Calculated properties

DFT (PBEsol) run on D023 zirconium trialuminide (space group I4/mmm) finished: average volume per atom = 17.0 Å3/atom [observed: volume = 17.28 Å³/atom (diffraction)]